Calculated properties

## LiNi6AsP3 in P-6m2
GGA-PBE results
net magnetization: 0.00 μ_B/atom

## hexagonal GeSb4Te7
rev-vdW-DF2 results
cell volume per atom: 32.9 Å³ per atom

## Hg2SSe in P-4m2, +0.5% biaxial strain in the (001) plane
PBEsol0 results
calculated smallest valence-to-conduction band gap at the same k-point: 0.599 eV

## PbRuO3Se in #38, on the lattice of PbRuO3S
GGA-PBE results
electronic density of states near the Fermi level (within about 0.2 eV): 0.622 states/eV per atom
electron spin polarization in an energy window around EF: -5.79 %
highest spin magnetic moment among all atomic sites: 0.911 μB

## Cd3HgS3Se in Pm
PBE+D3 results
cell volume per atom: 26.3 Å³ per atom

## Si2CGe in #156, +2% biaxial strain in the (10-10) plane
r²SCAN results
calculated bandgap energy: 0.00 eV

## MgSnGe2N4 in #8
r²SCAN results
average electron effective mass: 0.61 m₀

## AgInSn in #8, -2% biaxial strain in the (010) plane
GGA-PBE results
electronic density of states near the Fermi level (within about 0.2 eV): 0.417 states/eV per atom
average of the two in-plane principal stresses (tension taken as positive): -1.345 GPa

## Sc3NTe3 in #189
GGA-PBEsol results
electronic density of states near the Fermi level (within about 0.2 eV): 0.120 states/eV per atom

## γ-AgI, -3% biaxial strain in the (001) plane
PBE+SOC results
calculated bandgap energy: 1.06 eV
lab value: unstrained AgI (zincblende, F-43m): band gap 2.8 eV

## InGaP2 in P-4m2, on the lattice of InGaAs2
PET-OMAD-S (machine-learned potential) results
remark: without LO-TO splitting
maximum zone-center phonon frequency (no LO-TO splitting): 286 cm^-1
lab value: unstrained InGaP2 (alloy, F-43m): highest zone-centre phonon 372 cm⁻¹ (infrared transmission)

## InBPSb in #160, at 1.5 GPa
GGA-PBEsol results
unit-cell parameter a: 3.877 Å
c: 19.49 Å
volumetric mass density: 5.466 g/cc
mean NN distance: 2.178 Å
shortest In–neighbor distance in the first coordination shell: 2.471 Å
largest In–ligand distance in the first coordination shell: 2.780 Å

## CdZnO2 in #156
GGA-PBEsol results
remark: without LO-TO splitting
maximum zone-center phonon frequency (no LO-TO splitting): 533 cm^-1

## VReS4, freestanding sheet, -1% biaxial strain in its plane
LDA (VWN) results
calculated bandgap energy: 1.28 eV

## orthorhombic perovskite CsEuBr3 in Pnma
PBE+U results
net magnetization: 1.40 μ_B/atom

## fluorite-type NiSi2, at 8 GPa
r²SCAN results
electronic density of states near the Fermi level (within about 0.2 eV): 0.262 states/eV per atom
mean carrier speed at the Fermi energy: 6.538 10⁵ m/s